First-principles data

Within r2SCAN+SOC, a neutral Rh vacancy (site 2 of 3) in tetragonal La$_2$Rh$_4$AgAs$_3$ (P$\bar{4}$m2) (supercell of 30 atoms) is found to have a near-Fermi-level density of states (DOS, window half-width ≈ 0.4 eV) of 0.537 states/eV per atom.
orthorhombic Ti$_3$Ir$_2$NiGaSi$_2$ (Amm2) was studied in LDA, where its atomic volume equals 13.6 Å³/atom.
Within r2SCAN, cubic Cr$_4$AlTe$_8$ (F$\bar{4}$3m) is found to have a total magnetic moment per atom of 0.87 μB/atom.
Within HISS, monoclinic LaY$_5$Ir$_2$O$_{14}$ (C2/m) is found to have a total magnetic moment per atom of 0.18 μB/atom.
Within HSE06, the (10$\bar{1}$1) surface plane of rhombohedral Sn$_4$SbP$_2$ (R$\bar{3}$m) (film thickness 3.5 Å) is found to have a near-Fermi-level density of states (DOS, window half-width ≈ 0.2 eV) of 0.371 states/eV per atom.
The (110) surface plane of tetragonal La$_3$Zn$_2$Al (P4/mmm) (film thickness 13.0 Å) was studied in optB88-vdW, where its near-Fermi-level density of states (DOS, window half-width ≈ 0.2 eV) equals 0.865 states/eV per atom.
Ag substituting for Mg in Mg2YPt9 (P4/mmm) (1 in 4) was studied in PBEsol, where its near-Fermi-level density of states (DOS, window half-width ≈ 0.4 eV) equals 0.800 states/eV per atom.
UTi2O6 (C2/m) was studied in MACE-MPA-0 (machine-learned potential), where its enthalpy of formation equals -3.28 eV per atom. When UTi2O6 (C2/m) is measured, the formation enthalpy is -2978 kJ/mol (for the composition U₀.₉₇Ti₂.₀₃O₆, at 298 K, by oxide melt solution calorimetry).
Within r2SCAN, the (010) surface plane of orthorhombic ScTa$_2$Ru (Immm) (film thickness 4.5 Å) is found to have a near-Fermi-level density of states (DOS, window half-width ≈ 0.2 eV) of 1.141 states/eV per atom.
A neutral P antisite on the Zn site in tetragonal Zn$_2$PBr (P$\bar{4}$m2) (supercell of 32 atoms) was studied in r2SCAN, where its mean radial displacement of the defect's first coordination shell (positive outward) equals -0.048 Å and its largest displacement of a host atom equals 0.439 Å.
Within PBEsol, trigonal Ba$_2$SrSb$_2$ (P$\bar{3}$m1) (remark: without LO-TO splitting) is found to have a highest Γ-point phonon frequency of 119 cm⁻¹.
A substitutional Te impurity at the Br site in monoclinic Ba$_2$CN$_2$Br$_2$ (C2/m) (on 1 of 8 sublattice sites) was studied in PBEsol+D3, where its total spin moment per cell equals 1 μB and its max. atomic spin moment m$_s$ equals 0.670 μB.
A neutral Sn vacancy (site 1 of 5) in orthorhombic Sn$_7$ZnO$_8$ (Amm2) (pure-element reservoirs, 32-atom supercell) was studied in PET-OMat-S+D3(BJ) (machine-learned potential), where its formation energy E$_f$ equals 2.80 eV.
Within HSE06+D3(BJ), Nb substituting for Si in CdI2-type SiS2 (P-3m1) (1 in 9) is found to have a computed widest gap in the density of states around E$_F$ of 0.872 eV, a computed ε(lowest unoccupied) − ε(highest occupied) of 0.149 eV, a total spin moment per cell of 1 μB and a max. atomic spin moment m$_s$ of 0.623 μB.
Within GW (G0W0@r2SCAN), the (100) surface plane of orthorhombic germania (GeO$_2$) (Pnma) (film thickness 9.7 Å) is found to have a computed electronic band gap of 5.86 eV. As measured, bulk GeO2 (rutile, P42/mnm) has a band gap of 4.68 eV.
A two-dimensional structure of monoclinic SbS$_2$ (C2/m) (4L) was studied in r2SCAN+D4, where its electron affinity (EA) equals 3.64 eV.